Calculated properties

At the DFT-LDA level, L12 Fe₃Ge shows a net magnetic moment of 1.55 μB per atom. In the lab, it shows a saturation moment per atom of 1.65 μB (cubic L1_2 (ε1), 0 K). At the DFT (PBEsol) level, Sn₃Ge₅ (space group R3m, no. 160) (remark: without LO-TO splitting) shows a highest zone-center phonon frequency of 264 cm⁻¹. According to WC, Zn2PtAg (space group P4/mmm) (remark: doubtful) has a mean Fermi velocity of 9.924 10⁵ m/s. According to HSE12, La2NiAs2 (space group I4/mmm) (remark: without LO-TO splitting) has a highest zone-center phonon frequency of 315 cm⁻¹. According to HISS, Au₂K₆IBr₃ (space group C2, no. 5) has a computed band gap of 3.85 eV. According to HSE06 hybrid DFT, 3R-CuLaO₂ (biaxially strained by +1.2% in the (0001) plane) has a volume of 18.4 Å³ per atom. In the lab, unstrained CuLaO2 (R-3m) shows a volume of 18.10 Å³/atom (diffraction). At the HSE06 hybrid DFT level, Cu₃Si₂ (space group R-3m, no. 166) shows a computed band gap of 0.00 eV. According to r2SCAN meta-GGA, CuAl2-type iron digermanide (-2.4% [001] uniaxial strain, lateral dimensions fixed) (remark: without LO-TO splitting) has a highest zone-center phonon frequency of 349 cm⁻¹. According to DFT (PBEsol), Fe₃ZnY₂ (space group R-3m, no. 166) has an elastic constant C13 of 72.52 GPa, an elastic constant C33 of 167.3 GPa, an elastic constant C44 of 35.25 GPa, a largest spin moment on one atom of 1.668 μB, a Poisson's ratio (Hill average) of 0.323 and a longitudinal speed of sound in a polycrystal of 4.774 km/s. At the DFT (PBEsol) level, YHfB₄ (space group Pmmm, no. 47) (remark: without LO-TO splitting) shows a highest zone-center phonon frequency of 805 cm⁻¹. According to MACE-MPA-0 (machine-learned potential), AlFeMnW (space group F-43m, no. 216) has a formation energy of -0.22 eV per atom. According to r2SCAN meta-GGA, Pd₂YMg (space group P4/mmm, no. 123) has a density of states within about 0.2 eV of the Fermi level of 0.372 states/eV per atom, a mean Fermi velocity of 7.301 10⁵ m/s, a Drude plasma energy (mean over directions) of 5.798 eV, a Drude plasma energy (in the basal plane) of 5.611 eV, a Drude plasma energy (along c) of 6.156 eV and a resistivity times mean free path, ρλ (mean over directions) of 12.44 10⁻¹⁶ Ω m².